First-principles data

1. BaAg2SiSe4 (P3121): HSE06 calculated direct band gap 2.37 eV
2. B2O3 (Pbcn): PBE0 calculated direct band gap 11.58 eV, density 3.10 g/cm3, signed distance to the hull of all other phases (positive above) 25 meV/atom [experiment: B2O3 (amorphous): density 1.843 g/cm³]
3. Lu₂Mg₂O₅ (lutetium magnesium oxide) (Cmcm): HSE06 calculated direct band gap 5.65 eV
4. cuprite (Cu₂O): HSE06 calculated direct band gap 2.03 eV [experiment: band gap 2.1 eV (298 K)]
5. ordered AlSb₀.₅As₀.₅ (I-42d): HSE06 calculated direct band gap 1.83 eV, calculated SOC-corrected band gap 1.68 eV
6. In₂TiO₅ (indium titanium oxide) (Pnma): HSE06 calculated direct band gap 3.77 eV
7. enargite-type Cu₃PS₄: HSE06 calculated direct band gap 2.37 eV
8. Li2HfCl6 (P-31m): r2SCAN+rVV10 calculated direct band gap 4.40 eV, calculated SOC-corrected band gap 4.10 eV
9. alpha-MoO₃ (Pnma): HSE06 calculated direct band gap 4.28 eV [experiment: MoO3 (orthorhombic alpha-MoO3, Pnma): smallest direct gap 3.2 eV (nanostructure, diffuse reflectance spectroscopy)]
10. CsRbTlAlO₄ (I-4): HSE06 calculated direct band gap 3.49 eV, calculated SOC-corrected band gap 3.32 eV
11. SiC (R3m): HSE06 calculated direct band gap 4.18 eV [experiment: SiC (3C, F-43m): smallest direct gap 6.0 eV (298 K)]
12. GaSe (P-3m1): HSE06 calculated direct band gap 1.49 eV, calculated SOC-corrected band gap 1.46 eV [experiment: GaSe (2H epsilon layered hexagonal, P-6m2): smallest direct gap 2.02 eV (300 K, optical absorption); GaSe (layered hexagonal, P-6m2): band gap 2.12 eV (77 K)]